DFT results

We ran PET-OMat-S (machine-learned potential) on Ti4GeSi [P-6m2] and found that its C44 is 75.26 GPa, its Poisson's ratio (Voigt–Reuss–Hill average) is 0.266, its longitudinal acoustic velocity (polycrystalline average) is 6.670 km/s, its S-wave velocity of the polycrystalline material is 3.767 km/s and its θD from the mean sound velocity is 500.6 K. When B3C3Ce [No. 160] ((0001) in-plane biaxial strain of -3%) is calculated with CHGNet 0.3.0 (machine-learned potential), the V/N is 9.4 Å³/atom. We ran DFT (PBE) on PbZnSeTe [R3m] and found that its electron band mass is 0.45 m_e. When BaCaO6Ti2 [No. 25] is calculated with DFT (PBEsol), the V/N is 12.2 Å³/atom. We ran PBE+D3(BJ) on NbSe4W [No. 12] ((100) in-plane biaxial strain of +1%) and found that its total energy per atom referenced to zero strain is 2.471 meV per atom and its average in-plane stress (tensile positive) is 2.030 GPa. When As2F2SbV [No. 187] is calculated with PBE+D3(BJ), the formation enthalpy is -0.73 eV atom⁻¹. We ran DFT (PBE) on LaO6RbRu2 [No. 123] and found that its net magnetic moment μ is 0.08 μB per atom. We ran DFT (PBEsol) on Mg3SSeTe [No. 44] (remark: without LO-TO splitting) and found that its maximum zone-center phonon frequency (no LO-TO splitting) is 328 1/cm. When Fe5Co4Pt2Ni3 [P4mm] (-3% uniaxial strain along [001]) is calculated with SevenNet-l3i5 (machine-learned potential) (remark: doubtful: it relaxed to a cell whose proportions differ from the given one's by over 8%), the V/N is 11.9 Å³/atom. We ran HSE06@PBE on Cd2SeTe [No. 115] and found that its theoretical band-gap energy is 1.20 eV. When Mo3S4Te4W [No. 6] is calculated with rev-vdW-DF2, the theoretical band-gap energy is 0.54 eV. When SnSi3C2Ge2 [Cm] is calculated with MACE-MPA-0 (machine-learned potential), the formation enthalpy is 0.23 eV atom⁻¹. When BiGeSb3Se7 [No. 156] is calculated with DFT-LDA, the V/N is 24.9 Å³/atom. When Ga2N5Sc3 [No. 12] ((001) in-plane biaxial strain of -2.25%) is calculated with MACE-MPA-0+D3(BJ) (machine-learned potential), the total energy per atom referenced to zero strain is 15.09 meV per atom and the average in-plane stress (tensile positive) is -10.62 GPa. When face-centered cubic niobium metal is calculated with CHGNet 0.3.0 (machine-learned potential), the V/N is 18.9 Å³/atom. Experimentally, Nb (Im-3m) has a volume of 18.07 Å³/atom (diffraction). We ran rVV10 on C2GeSn3 [No. 156] (at p = 6 GPa) and found that its near-Fermi-level density of states (DOS, window half-width ≈ 0.4 eV) is 0.207 states/eV per atom. When S5Se3Zn8 [No. 156] ((0001) in-plane biaxial strain of -1%) is calculated with DFT (PBEsol), the electron band mass is 0.14 m_e. We ran MACE-MPA-0 (machine-learned potential) on AlGaInP3 [No. 156] (P3m1 ordered phase, 33% dissimilar pairs) and found that its V/N is 22.7 Å³/atom. When In3O6Sc [No. 8] is calculated with DFT (PBE) (remark: doubtful: it includes the strain energy of another functional's geometry), the formation enthalpy is -1.96 eV atom⁻¹. When CHf2N3Zr2 [No. 166] is calculated with PET-MAD-S 1.6 (machine-learned potential), the bulk modulus K is 214 GPa. When Au4In3Sn [No. 25] (-1.2% uniaxial deformation along [001]) is calculated with CHGNet 0.3.0 (machine-learned potential) (remark: doubtful: it relaxed to a cell whose proportions differ from the given one's by over 8%), the V/N is 22.3 Å³/atom. We ran r2SCAN meta-GGA on Bi2O6PbTi [No. 25] and found that its formation enthalpy is -1.75 eV atom⁻¹. When zinc-blende iron mononitride [No. 216] is calculated with DFT-LDA, the near-Fermi-level density of states (DOS, window half-width ≈ 0.2 eV) is 0.635 states/eV per atom and the ⟨vF⟩ is 3.774 10⁵ m/s. We ran DFT (PBEsol) on nickel diarsenide (NiAs2) [No. 225] (+1.5% uniaxial deformation along [110]) and found that its lowest zone-center optical phonon frequency (negative if imaginary) is 165.0 1/cm.